PET-OMat-S (machine-learned potential) predicts that CoGe2Hf2NiSi2 [P1, #1] (ordered, space group P1, 38% unlike pairs) has a volume of 14.9 Å³ per atom.
DFT-r2SCAN gives MoGa [I41/amd] a volume of 15.3 Å³ per atom.
SG4 predicts that Ge2Nb2PdPt [Pmc2_1, #26] has a density of states within about 0.4 eV of the Fermi level of 0.619 states/eV per atom.
AM05 predicts that In4NPAs2 [P-4m2] has a volume of 23.9 Å³ per atom.
r2SCAN+D4 predicts that IAtCl2 [P-1] has a volume of 35.9 Å³ per atom.
PET-OMat-S (machine-learned potential) predicts that Sc4CP2 [I4/mmm] has an elastic constant C44 of 35.85 GPa, a Poisson's ratio (Hill average) of 0.283, a longitudinal speed of sound in a polycrystal of 7.108 km/s, a transverse speed of sound in a polycrystal of 3.909 km/s and an elastic Debye temperature of 496.1 K.
DFT-PBEsol predicts that AlCo2Cu2Ni [Imm2, #44] (using the IrCo2Cu2Al cell parameters) has a magnetic moment of 0.52 μB per atom.
DFT-PBEsol gives CrPd2 [P2_1/m, #11] (under biaxial strain of -2.4% in the (001) plane) a calculated band gap of 0.00 eV.
r2SCAN+D3(BJ) gives PtTa2Te6 [C2/m, #12] (2 GPa) a longest distance from Te to its first shell of neighbours of 2.854 Å and a change in volume of -4.348 %.
DFT-PBEsol predicts that chalcopyrite CdGeP2 (ε_biax = +2.4% in the (110) plane, all other strains zero) has an onset of strong absorption (10 per μm) of 1.565 eV, a reflectance at 589 nm of 42.68 %, a refractive index at 589 nm of 3.832, an extinction coefficient at 589 nm of 1.842, a refractive index at 193 nm of 1.224 and an extinction coefficient at 193 nm of 2.441. In the lab, unstrained CdGeP2 (chalcopyrite, I-42d) shows a refractive index of 3.15 (at 10600 nm).
MACE-MPA-0 (machine-learned potential) predicts that Ba2BrGaO3 [P4/nmm, #129] has a formation energy of -2.43 eV per atom.
DFT-r2SCAN gives titanite-type CaO5Si2 a volume of 10.1 Å³ per atom. In the lab, CaO5Si2 (C2/c) shows a volume of 10.00 Å³/atom (diffraction).
DFT-r2SCAN predicts that Ir2PdTa3 [P4/mmm, #123] has a formation energy of -0.52 eV per atom.
HISS+SOC gives BiPTe3 [R3m, #160] a calculated smallest direct gap of 0.252 eV.
DFT-HSE06 predicts that In4Sn4BiSb3 [P3m1] has a density of states within about 0.4 eV of the Fermi level of 0.343 states/eV per atom.
MS2 gives KMg4Sb3 [R-3m, #166] a hole mass (harmonic mean over directions) of 0.314 m_e.
DFT-r2SCAN gives Ag2CrCu2Te4 [C2/m, #12] a density of states within about 0.2 eV of the Fermi level of 0.370 states/eV per atom, a spin polarisation near the Fermi level of 13.84 % and a largest spin moment on one atom of 3.464 μB.
DFT-r2SCAN predicts that Cu5U [F-43m, #216] has a volume of 14.0 Å³ per atom.
DFT-r2SCAN gives ordered Cd0.4Hg0.6S0.4Se0.6 [Cm, #8] (under biaxial strain of -2.4% in the (100) plane) an energy relative to the unstrained cell of 7.149 meV/atom and a mean in-plane stress, positive in tension of -1.637 GPa.
DFT-r2SCAN gives Sc4AsTe3 [Cmmm] a lattice constant a of 8.272 Å, a lattice constant b of 11.62 Å, a lattice constant c of 4.064 Å, a density of 5.421 g/cm³ and a mean distance to the nearest neighbour of 2.794 Å.
DFT-HSE06 predicts that CoGa8Ni3Y4 [Cm, #8] has a density of states within about 0.4 eV of the Fermi level of 0.404 states/eV per atom.
OFR2 predicts that B4Ta3 [Immm, #71] (uniaxially strained by +1.5% along [001]) has a density of states within about 0.2 eV of the Fermi level of 0.263 states/eV per atom.
DFT-HSE06 gives Co3Fe2Mn4 [C2/m, #12] a magnetic moment of 2.82 μB per atom.
DFT-PBEsol predicts that CrP2 [P63/mmc] has a bulk modulus of 152 GPa.
BEEF-vdW predicts that CoTaW2 [Fm-3m, #225] (remark: not the ground state) has a formation energy of 0.26 eV per atom.
DFT-PBEsol predicts that TlInB2O6 [R-3] (-2% biaxial strain in the (11-20) plane) has a hole mass (harmonic mean over directions) of 1.311 m_e, an energy relative to the unstrained cell of 6.653 meV/atom and a mean in-plane stress, positive in tension of -4.733 GPa.
DFT-r2SCAN gives MgIrF6 [R-3] a density of 5.507 g/cm³, a mean distance to the nearest neighbour of 1.947 Å, a lattice constant c of 13.67 Å and a mean distance from the Mg site to its 6 nearest neighbours of 1.983 Å.
DFT-r2SCAN gives CuNiRu [Imm2, #44] (uniaxially strained by +2.4% along [010]) a lattice constant a of 2.510 Å, a lattice constant b of 3.725 Å, a lattice constant c of 7.712 Å, a density of 10.29 g/cm³, a mean distance to the nearest neighbour of 2.510 Å and a shortest distance from Cu to its first shell of neighbours of 2.510 Å.
PBEsol+SOC predicts that Fe4Hf3V [P4/mmm, #123] has a magnetic moment of 0.12 μB per atom.
PET-MAD-S 1.6 (machine-learned potential) predicts that Zr8SiC3 [R-3m] (at 12 GPa) has a volume of 17.1 Å³ per atom.
r2SCAN+rVV10 predicts that C2H8ClNOGe [P-1, #2] has a formation energy of -0.25 eV per atom.
r2SCAN+rVV10 predicts that Mn2O6TiZn [R3, #146] has a magnetic moment of 0.20 μB per atom.